Computed values

Task: estimate the hybrid DFT (HSE06) result for K2HgZn2SnTe6 [C2/c, no. 15].
Answer: computed least direct gap 1.12 eV

Task: estimate the hybrid DFT (HSE06) result for BiZrO4 [P-1, no. 2].
Answer: computed least direct gap 2.26 eV and computed band gap with spin-orbit coupling 2.26 eV

Q: What does hybrid DFT (HSE06) give for Cs3RbPb2Si2 [P-42c]?
A: The computed least direct gap is 1.26 eV, the computed band gap with spin-orbit coupling is 1.08 eV and the energy above competing phases is 20 meV/atom.

Q: What does hybrid DFT (HSE06) give for In2WO6 [P321]?
A: The computed least direct gap is 4.22 eV.

Q: What does hybrid DFT (HSE06) give for Dy6MoO12 [P21/c, no. 14] (remark: 4f levels left out)?
A: The computed least direct gap is 3.41 eV.

Q: What does DFT (r2SCAN) give for Be2SiS4 [I-4, no. 82]?
A: The computed least direct gap is 2.95 eV.

Q: What does hybrid DFT (HSE06) give for germanium telluride [P213, no. 198]?
A: The computed least direct gap is 1.12 eV.

Q: What does hybrid DFT (HSE06) give for BeB2S4 [Pc, no. 7]?
A: The computed least direct gap is 3.92 eV.

Task: estimate the hybrid DFT (HSE06) result for BeIr2Se4 [Fd-3m, no. 227].
Answer: computed least direct gap 1.38 eV

Q: What does hybrid DFT (HSE06) give for WSi4As2P4 [P-6m2, no. 187]?
A: The computed least direct gap is 0.94 eV.

Task: estimate the r2SCAN+rVV10 result for CuAsTeSe [Pmc21, no. 26].
Answer: computed least direct gap 0.27 eV

Experimentally, In0.5Ga0.5P (alloy, F-43m) has a band gap of 1.98 eV.
Q: What does hybrid DFT (HSE06) give for chalcopyrite In0.5Ga0.5P [I-42d, no. 122]?
A: The computed least direct gap is 1.96 eV, the density is 4.48 g/cm³ and the energy above competing phases is 12 meV/atom.

Task: estimate the PBE0 result for LuZn3Hf3F21 [C2/c].
Answer: computed least direct gap 9.30 eV, density 4.52 g/cm³ and energy above competing phases 16 meV/atom

Experimentally, Ga0.75Al0.25N (alloy) has an optical gap of 4.2 eV (film, nanostructure, 10 K, approximate absorption edge, waveguide layer in GaN quantum dot heterostructure, photoluminescence excitation). Experimentally, Ga0.75Al0.25N (alloy, P63mc) has a band gap of 3.95 eV (film, 106 nm, 300 K, spectroscopic ellipsometry).
Task: estimate the hybrid DFT (HSE06) result for ordered Ga0.75Al0.25N [Pmn21, no. 31].
Answer: computed least direct gap 3.82 eV, computed band gap with spin-orbit coupling 3.81 eV, density 5.45 g/cm³ and energy above competing phases 2 meV/atom

Q: What does hybrid DFT (HSE06) give for CaHf4TiCo4PtSb6 [P3m1]?
A: The computed least direct gap is 1.05 eV.

Q: What does r2SCAN+U+rVV10 give for vanadium(III) oxyfluoride [P21/m, no. 11]?
A: The computed least direct gap is 1.29 eV.

Q: What does hybrid DFT (HSE06) give for AgNiCoO4 [P2/c, no. 13]?
A: The computed least direct gap is 1.99 eV.

Task: estimate the r2SCAN+U result for ZnFeO2 [Pmc21, no. 26].
Answer: computed least direct gap 0.32 eV

Task: estimate the hybrid DFT (HSE06) result for Rb2Zn3Sn2Sb6 [I-43m].
Answer: computed least direct gap 0.97 eV

Q: What does r2SCANh give for strontium cyanate [R3c, no. 161]?
A: The computed least direct gap is 5.30 eV, the computed band gap with spin-orbit coupling is 5.28 eV, the density is 3.34 g/cm³ and the energy above competing phases is -6 meV/atom.

In the lab, Ag0.5In1.5Te2.5 (alloy) shows a smallest direct gap of 0.97 eV (298 K). In the lab, AgIn3Te5 (sphalerite, F-43m) shows a band gap of 1.1 eV.
Q: What does hybrid DFT (HSE06) give for AgIn3Te5 [R3, no. 146]?
A: The computed least direct gap is 1.74 eV and the computed band gap with spin-orbit coupling is 1.48 eV.

Experiment gives WSeS (alloy, P63/mmc) an optical gap of 1.77 eV (1 layer, micro-photoluminescence peak).
Q: What does hybrid DFT (HSE06) give for tungsten sulfoselenide [Pnnm, no. 58]?
A: The computed least direct gap is 1.92 eV.

Task: estimate the r2SCAN+U result for RaNiO3 [P63/mmc].
Answer: computed least direct gap 1.93 eV

Task: estimate the r2SCAN+U result for Cu4Ti3O8 [R32].
Answer: computed least direct gap 1.79 eV